Simulation summary

formula & symmetry & system & experiment & theory & remark & result \\
\hline
ordered W0.75Mo0.25Se0.5Te1.5 & Pm & -4.5% biaxial strain in the (001) plane & - & r²SCAN+D3(BJ) & - & density of states within about 0.4 eV of the Fermi energy 0.252 states/eV per atom; strain-induced change in total energy 64.99 meV per atom; mean in-plane normal stress in the tension-positive convention -9.988 GPa \\
ordered MoSi0.5Ge1.5 & Pm & +1% biaxial strain in the (001) plane & - & PET-OMat-S (machine-learned potential) & - & strain-induced change in total energy 2.832 meV per atom; mean in-plane normal stress in the tension-positive convention 2.863 GPa \\
hexagonal boron nitride & - & -2.4% uniaxial strain along [11-20], other dimensions held & - & rev-vdW-DF2 & - & effective mass of electrons 0.53 m0 \\
ordered W0.5Mo0.5Se1.75Te0.25 & P3m1 & - & - & rev-vdW-DF2 & - & lattice parameter a 3.331 Å; cell length c 26.36 Å; density 8.128 g/cm3; average nearest-neighbor distance ⟨d_NN⟩ 2.561 Å \\
RuCo3Si8 & Cmmm & -2.25% biaxial strain in the (001) plane & - & DFT-PBE & - & calculated energy gap 0.00 eV \\
Sn2S3Se & - & sheet & - & hybrid DFT (HSE06) & doubtful & ionization potential (IP) 7.04 eV \\
Zr2PbBaO6 & Pmm2 & +3% uniaxial strain along [001] & - & DFT (r2SCAN) & - & effective mass of electrons 0.68 m0 \\
beta-tin & I4_1/amd & - & volume = 27.05 Å³/atom (diffraction) & revPBE+D3(BJ) & - & average volume per atom 26.7 Å³/atom \\
LiInSeTe & I212121 & +0.75% biaxial strain in the (001) plane & - & AM05 & - & average volume per atom 30.1 Å³/atom \\
thallium iodide & F-43m & - & TlI (Cmcm): band gap = 2.79 eV & r²SCAN+rVV10 & - & calculated energy gap 2.78 eV \\
Bi2InTlF8 & Cm & - & - & DFT-PBE & - & lattice parameter a 8.057 Å; b lattice parameter 8.122 Å; cell length c 8.198 Å; density 5.504 g/cm3; average nearest-neighbor distance ⟨d_NN⟩ 2.299 Å; conventional unit cell angle β 90.15 degrees \\
ordered Sn0.125Si0.875C & Pm & -1.5% biaxial strain in the (001) plane & - & DFT-PBE & - & maximum distance from Sn to its first-shell neighbors 2.127 Å; lattice strain Δd/d_0 of the (001) planes 0.356 % \\
Ta2AgLiO6 & R3 & -1% biaxial strain in the (0001) plane & - & DFT-PBE & - & average volume per atom 11.7 Å³/atom \\
bcc titanium & - & - & volume = 17.68 Å³/atom (298 K, diffraction) & DFT (LDA) & doubtful & average volume per atom 15.9 Å³/atom \\
strontium titanate & Amm2 & - & SrTiO3 (cubic perovskite, Pm-3m): smallest direct gap = 3.75 eV & hybrid DFT (HSE06) & - & calculated E_g (direct) 3.811 eV \\
ordered Sn0.25Ge0.25Si0.5Se2 & Imm2 & - & - & SevenNet-l3i5 (machine-learned potential) & - & wavenumber of the lowest-lying optical phonon at the Brillouin zone centre (negative if imaginary) -132.4 cm-1 \\
In3Sb & Pmm2 & -3.6% biaxial strain in the (100) plane & - & DFT-PBEsol & doubtful & density of states within about 0.2 eV of the Fermi energy 0.552 states/eV per atom; average electron speed at the Fermi level 8.135 10⁵ m/s; strain-induced change in total energy 16.77 meV per atom \\
Au3Ag3Sn2 & Amm2 & -2.4% biaxial strain in the (001) plane & - & MACE-MPA-0 (machine-learned potential) & - & strain-induced change in total energy 4.099 meV per atom; mean in-plane normal stress in the tension-positive convention -1.399 GPa \\
ordered Pd2Ge0.5Si0.5 & C2/m & - & - & DFT-PBEsol & - & lattice parameter a 7.197 Å; b lattice parameter 3.937 Å; cell length c 7.176 Å; density 9.328 g/cm3; average nearest-neighbor distance ⟨d_NN⟩ 2.445 Å; conventional unit cell angle β 112.8 degrees \\
PtSnZr2S8 & C2/c & - & - & GFN1-xTB (tight binding) & - & reciprocal of the direction-averaged inverse hole effective mass 0.665 m0; maximum zone-centre vibrational frequency of the computational cell 372.5 cm-1; ΔE relative to the C2/m ordered structure (67% unlike pairs) -0.778 meV per atom \\
GaCsTe2 & C2/c & -3% biaxial strain in the (010) plane, other dimensions held & - & PBE+D3(BJ) & doubtful & reciprocal of the direction-averaged inverse hole effective mass 0.670 m0 \\
NbTa3Si4 & Pmmm & at 5 GPa & - & DFT (r2SCAN) & - & density of states within about 0.2 eV of the Fermi energy 0.368 states/eV per atom \\
AuCu3-type Bi3La & - & - & - & DFT-PBE & - & average volume per atom 31.7 Å³/atom \\
zinc-blende ZnS & - & - & band gap = 3.6 eV (β, 0 K) & PBE0@PBE & - & calculated E_g (direct) 4.069 eV \\
CoMoSi & F-43m & - & - & DFT-PBE & - & E_f -0.21 eV atom⁻¹ \\
rock-salt rubidium bromide & Fm-3m & - & volume = 40.65 Å³/atom (diffraction) & PBE+D3(BJ) & - & average volume per atom 40.8 Å³/atom \\
ordered Hf0.25Ti0.75Si0.75Ge0.25 & Pm & - & - & DFT-PBE & doubtful: it includes the strain energy of another functional's geometry & E_f -0.71 eV atom⁻¹ \\
ordered W0.25Mo0.75Se2 & P-6m2 & +1% uniaxial strain along [1-100] & - & PET-MAD-S 1.6+D3(BJ) (machine-learned potential) & - & strain-induced change in total energy 1.052 meV per atom; stress along the uniaxial loading direction (positive for tension) 1.607 GPa \\
4H-germanium & - & +1.5% biaxial strain in the (10-10) plane & - & Tersoff (force field) & - & strain-induced change in total energy 5.414 meV per atom; mean in-plane normal stress in the tension-positive convention 2.489 GPa \\
SnVTe4 & P3m1 & spins ferromagnetic & - & DFT (LDA) & - & density of states within about 0.4 eV of the Fermi energy 0.776 states/eV per atom; spin polarization near the Fermi level 46.29 %; largest atomic spin magnetic moment 1.622 Bohr magnetons \\
VTiC2 & R-3m & on the lattice of TiTaC2 & - & DFT-PBEsol & - & average nearest-neighbor distance ⟨d_NN⟩ 2.174 Å; average distance from the V site to its 6 nearest neighbors 2.160 Å \\
ordered WS1.5Se0.5 & P3m1 & - & - & DFT (r2SCAN) & doubtful: it includes the strain energy of another functional's geometry & E_f -0.84 eV atom⁻¹ \\